DFT results

1. tetragonal Ru₅V₄Zr [P4/mmm], neutral Zr-on-Ru antisite (14-fold site), 40-atom simulation cell: DFT-PBEsol average DOS within approximately ±0.4 eV of the Fermi level 1.051 states/eV per atom
2. orthorhombic GeSSe [Pmm2]: HSE06+D3 volume per atom 26 Å^3/atom
3. orthorhombic Ag₂Pd [Pnma], (001) facet, 9.1 Å thick film: hybrid DFT (HSE06) (remark: doubtful: it includes the strain energy of another functional's geometry) surface energy 1.0 J m⁻²
4. TaSn2 [P3212], Pb substituting for Sn, 1 in 18: r²SCAN+SOC average DOS within approximately ±0.4 eV of the Fermi level 0.396 states/eV per atom
5. triclinic Os₄S₃Sb₄Te [P1]: MS-PBEl (remark: doubtful: it includes the strain energy of another functional's geometry) E_f -0.1 eV atom⁻¹
6. trigonal Fe₂Ni₇ [P-31m]: DFT-PBEsol net spin moment 1.1 μ_B/atom
7. tetragonal ordered Cd₀.₅Zn₀.₅S [P-4m2], (100) facet, 13.8 Å thick film: hybrid DFT (HSE06) E_vac − E_CBM 3.8 eV
8. hexagonal Br₃CdCs, neutral Cd interstitial, 30-atom simulation cell: DFT (r2SCAN) calculated maximum gap around the Fermi energy 2.430 eV, calculated electronic gap between occupied and empty levels 2.430 eV [measured: undoped Br3CdCs (P63/mmc): optical gap = 4.1 eV (experimental value quoted from earlier work)]
9. CaPd2Zn2 [I4/mmm], (100) surface, 6.1 Å film: hybrid DFT (HSE06) calculated VBM–CBM gap 0.0 eV
10. Pt3S2Se2Te2 [C2/m]: PET-MAD-S 1.6 (machine-learned potential) (remark: doubtful: it relaxed to a cell whose proportions differ from the given one's by over 8%) B0 30 GPa
11. NbPdGe [Pnma]: DFT (r2SCAN) E_f -0.5 eV atom⁻¹
12. Ta7NbN8 [C2], P substituting for N (site 4 of 4), 1 in 24: hybrid DFT (HSE06) calculated electronic gap between occupied and empty levels 0.000 eV
13. TiPdZnAl [F-43m], (110) surface, 4.4 Å film: optB86b-vdW (remark: doubtful: it includes the strain energy of another functional's geometry) surface energy 1.6 J m⁻²
14. Ba3Si2As4 [C2/c]: HISS calculated maximum gap around the Fermi energy 1.525 eV, calculated electronic gap between occupied and empty levels 1.525 eV
15. tetragonal Au₂SnSr₃ [P4/mmm], (101) facet, 3.6 Å thick film: DFT (r2SCAN) average distance from each atom to its closest neighbor 3.103 angstrom, vertical distance between the film's topmost and bottommost nuclei 3.035 angstrom, minimum nearest-neighbour distance 3.060 angstrom
16. cubic CaIn₅O₈ [F-43m], Pb on the In site (4-fold site), 1 of 20 replaced: DFT-PBEsol average DOS within approximately ±0.4 eV of the Fermi level 0.075 states/eV per atom